Ni<sub>3</sub>Zn<sub>3</sub>Ge<sub>2</sub> [Pm, No. 6] (biaxial ε<sub>∥</sub> = +1.5%, (001) plane) was studied in PBEsol, where its volume per atom equals 12.6 Å3/atom. CoFe [Cmmm] (+1.5% uniaxial strain along [001]) was studied in SevenNet-l3i5 (machine-learned potential), where its volume per atom equals 11.3 Å3/atom. Measurements on unstrained CoFe (Pm-3m) find a volume of 11.66 Å³/atom (diffraction). Within MACE-MPA-0 (machine-learned potential), Cd4SnSiO8 [F-43m] is found to have a volume per atom of 13.3 Å3/atom. Within PBEsol, HfTiNbN<sub>3</sub> [I4mm, No. 107] (uniaxial [110] strain of +1%) is found to have a volume per atom of 10.6 Å3/atom. tetragonal PbTiO<sub>3</sub> [P4mm, No. 99] (biaxial ε<sub>∥</sub> = -1%, (110) plane) was studied in optB88-vdW, where its volume per atom equals 12.8 Å3/atom. Experimentally, unstrained PbTiO3 (P4mm) has a volume of 12.68 Å³/atom (298 K, diffraction). Within r2SCAN, RbYS<sub>2</sub> [R-3m, No. 166] (biaxial ε<sub>∥</sub> = +2%, (11-20) plane) is found to have a volume per atom of 28.2 Å3/atom. Experimentally, unstrained RbYS2 (R-3m) has a volume of 26.95 Å³/atom (302 K, diffraction). wurtzite CuCl was studied in PBEsol, where its volume per atom equals 18.5 Å3/atom. When it is measured, the volume is 21.25 Å³/atom (diffraction). Within MACE-MPA-0 (machine-learned potential), anatase-type IrO<sub>2</sub> is found to have a volume per atom of 12.9 Å3/atom. When IrO2 (P42/mnm) is measured, the volume is 10.68 Å³/atom (diffraction).